First-principles data

Q: What does PBE give for B20 ruthenium monosilicide?
A: The cell length a is 4.739 Å, the ρ_calc is 8.058 g/cm3, the mean nearest-neighbor separation is 2.400 Å, the shortest Ru–neighbor distance in the first coordination shell is 2.400 Å and the distance from Ru to its farthest first-shell neighbor is 2.903 Å.
Measurements on it find a = 4.706 Å and a density of 8.3 g/cm³ (cubic, T^4).

Q: What does PBE give for K6NbAsSe8 [R3]?
A: The heat of formation is -0.97 eV atom⁻¹.

Q: What does PBEsol give for Cs2TlFeF6 [Fm-3m]?
A: The average volume per atom is 19.1 Å^3/atom.

Task: estimate the PBE+U result for rutile titanium dioxide [P4_2/mnm] (uniaxially strained by -2.4% along [001], zero transverse strain).
Answer: harmonic average of the effective mass of holes over crystal directions 2.257 m_e, strain energy per atom 9.212 meV/atom and uniaxial stress σ (positive in tension) -11.42 GPa
When unstrained TiO2 (anatase, I41/amd) is measured, the hole mass is 0.8 m_e (298 K).

Task: estimate the PBEsol result for Ga3Sb2As [P3m1].
Answer: ρ_calc 5.485 g/cm3, mean nearest-neighbor separation 2.548 Å, cell length a 4.223 Å, c-axis lattice parameter 10.34 Å and mean bond length between the Sb site and its 4 nearest neighbours 2.619 Å

Q: What does MACE-MPA-0 (machine-learned potential) give for MoCd6 [Fm-3m]?
A: The average volume per atom is 21.9 Å^3/atom.

Q: What does GFN1-xTB (tight binding) give for SnSi5Ge6 [Pmm2] (-1% [100] uniaxial strain)?
A: The average volume per atom is 23.7 Å^3/atom.

Q: What does r2SCAN+D3(BJ) give for Mg2CdSn5O8 [Pm] (under 4 GPa pressure)?
A: The calculated energy gap is 0.00 eV.

Q: What does PET-OMat-S (machine-learned potential) give for CrTiWN3 [P3m1]?
A: The heat of formation is -0.71 eV atom⁻¹.

Task: estimate the r2SCAN result for thallium lead iodide (TlPbI3) [Cmcm] (remark: doubtful).
Answer: harmonic average of the effective mass of holes over crystal directions 0.754 m_e

Q: What does r2SCAN0 give for GeSi2O6 [C2]?
A: The calculated Eg (direct) is 7.846 eV.

Task: estimate the r2SCAN+D4 result for copper(II) sulfide (CuS) [P4_2/mmc] (-1.5% [110] uniaxial strain).
Answer: density of electronic states g(E) within roughly 0.2 eV on either side of the Fermi level 0.382 states/eV per atom, mean magnitude of the group velocity on the Fermi surface 6.338 10⁵ m/s, strain energy per atom -0.040 meV/atom and uniaxial stress σ (positive in tension) 0.041 GPa

Task: estimate the AM05 result for K2AgVSe4 [Fddd].
Answer: heat of formation -0.82 eV atom⁻¹

Q: What does MACE-MPA-0 (machine-learned potential) give for 24R-silicon carbide ((0001) in-plane biaxial strain of +1.5%)?
A: The strain energy per atom is 8.322 meV/atom and the mean biaxial stress (tension positive) is 8.229 GPa.

Task: estimate the PET-OMat-S (machine-learned potential) result for Pd2Ni2SiGe3 [Pm] (+3% biaxial strain in the (001) plane).
Answer: strain energy per atom 12.43 meV/atom and mean biaxial stress (tension positive) 4.318 GPa

Q: What does PBE+D3(BJ) give for InSb3S6 [R3m]?
A: The heat of formation is -0.42 eV atom⁻¹.

Task: estimate the MACE-MPA-0 (machine-learned potential) result for lithium bismuthate (LiBiO3) [R-3c].
Answer: bulk elastic modulus 105 GPa

Q: What does r2SCAN give for ordered Al0.25In0.75P [P-43m]?
A: The CBM effective mass is 0.14 m_e.

Q: What does PBEsol give for Al2S2Te [I4_1md]?
A: The calculated energy gap is 2.55 eV.

Q: What does PBEsol give for VFeNi6 [Cmmm]?
A: The ρ_calc is 8.898 g/cm3, the mean nearest-neighbor separation is 2.462 Å, the cell length a is 6.996 Å, the b-axis length is 14.00 Å, the c-axis lattice parameter is 3.497 Å and the mean bond length between the V site and its 12 nearest neighbours is 2.468 Å.

Task: estimate the r2SCAN result for HfPtSi2 [Pmn21].
Answer: density of electronic states g(E) within roughly 0.2 eV on either side of the Fermi level 0.264 states/eV per atom

Q: What does PBE give for A15 Mo3Pt ((111) in-plane biaxial strain of +1%)?
A: The average volume per atom is 15.8 Å^3/atom.
When unstrained Mo3Pt (Pm-3n) is measured, the volume is 15.50 Å³/atom (diffraction).

Q: What does PBE give for an isolated sheet of WMo3SSe7 (+2% equibiaxial in-plane strain) (remark: doubtful)?
A: The harmonic average of the effective mass of holes over crystal directions is 2.744 m_e.

Task: estimate the HSEsol result for LiLaNb2O7 [I-4m2].
Answer: calculated Eg (direct) 3.287 eV

Q: What does r2SCAN give for an isolated sheet of Bi2Se2Te?
A: The E_vac − E_VBM is 6.09 eV.

Q: What does PBEsol give for Fe2CoNi [Fm-3m] (under 12 GPa pressure)?
A: The density of electronic states g(E) within roughly 0.2 eV on either side of the Fermi level is 1.446 states/eV per atom, the mean magnitude of the group velocity on the Fermi surface is 1.978 10⁵ m/s, the spin polarization near EF is -78.96 % and the maximum local spin moment is 2.602 μB.

Task: estimate the HSE06 result for magnesium hydride (MgH2) [Pnma].
Answer: calculated energy gap 2.77 eV

Task: estimate the PBE result for Pb2NbZrO6 [P4/mmm] ((001) in-plane biaxial strain of -4.5%) (remark: doubtful).
Answer: strain energy per atom 69.41 meV/atom

Task: estimate the r2SCAN result for Ru2Cr4O11 [C2/m].
Answer: maximum local spin moment 2.710 μB

Task: estimate the PBE0 result for In3GaN4 [P-43m].
Answer: calculated Eg (direct) 1.678 eV

Q: What does PBEsol give for ordered CdSe0.25S0.75 [P-43m] (remark: without LO-TO splitting)?
A: The highest phonon wavenumber at q = 0 (without LO–TO splitting) is 277 cm-1.

Task: estimate the PBE result for ScGaAl2O6 [R3] (ordering with R3 symmetry, 38% of pairs unlike) (remark: doubtful: it includes the strain energy of another functional's geometry).
Answer: energy difference ΔE with respect to the R3 arrangement having 100% dissimilar-atom pairs 0.098 meV/atom